Within PBEsol, KGeP (space group P3m1, no. 156) is found to have an elastic Debye temperature of 307.4 K. BeCd4S2Te3 (space group R3m) was studied in PET-MAD-S 1.6 (machine-learned potential) (remark: without LO-TO splitting), where its highest zone-center phonon frequency equals 567 cm-1. Within HSE06, TiMoRu3Co3 (space group P4mm) (remark: doubtful: it includes the strain energy of another functional's geometry) is found to have a formation energy of 0.16 eV/atom. Within vdW-DF2, PbZnSnS$_{3}$ (space group P3m1, no. 156) (remark: doubtful: it relaxed to a cell whose proportions differ from the given one's by over 8%) is found to have a theoretical smallest direct gap of 0.631 eV. MoCo$_{2}$ (space group Cmcm, no. 63) (P = 15 GPa) was studied in PBEsol, where its volume equals 11.1 Å³/atom. L12 Pt$_{3}$In (space group Pm$\bar{3}$m, no. 221) was studied in r²SCAN+SOC, where its formation energy equals -0.40 eV/atom. BaZnGa$_{3}$ (space group I4mm, no. 107) was studied in PET-OMat-S (machine-learned potential), where its bulk modulus equals 42 GPa. Within MS-B86bl, NaKHgTe (space group F-43m) is found to have a volume of 33.8 Å³/atom. B3 beryllium selenide (-1.5% (001) biaxial strain) was studied in HSE06, where its theoretical smallest direct gap equals 5.460 eV. As measured, unstrained BeSe (zincblende, F-43m) has a smallest direct gap of 5.5 eV (direct gap at zone centre). Within WC, NaCu2 (space group Fd-3m) is found to have a density of states within about 0.2 eV of the Fermi level of 0.273 states/eV per atom. Within PBEsol, gallium(III) antimonide (space group P4$_{2}$/mnm, no. 136) is found to have a volume of 30.2 Å³/atom. hafnium zirconate (space group I$\bar{4}$m2, no. 119) (+1.5% (001) biaxial strain) was studied in DD-r²SCANH, where its theoretical band gap equals 6.47 eV. Within HSE06, fluorite-type PtAl2 (space group Fm-3m) is found to have a volume of 17.1 Å³/atom. Measurements on it find a volume of 17.20 Å³/atom (diffraction). Mg$_{5}$SeTe$_{4}$ (space group I$\bar{4}$m2, no. 119) (-2% (001) biaxial strain) was studied in r2SCAN, where its theoretical band gap equals 2.80 eV. CdHgZn$_{2}$S$_{4}$ (space group P3m1, no. 156) was studied in Stillinger-Weber (force field), where its lowest optical phonon at the zone centre (negative if imaginary) equals 52.92 cm⁻¹. cubic vacancy-ordered double perovskite rubidium hexaiodotellurate(IV) (in the unit cell of Cs$_{2}$TeI$_{6}$) was studied in AM05, where its theoretical smallest direct gap equals 1.519 eV.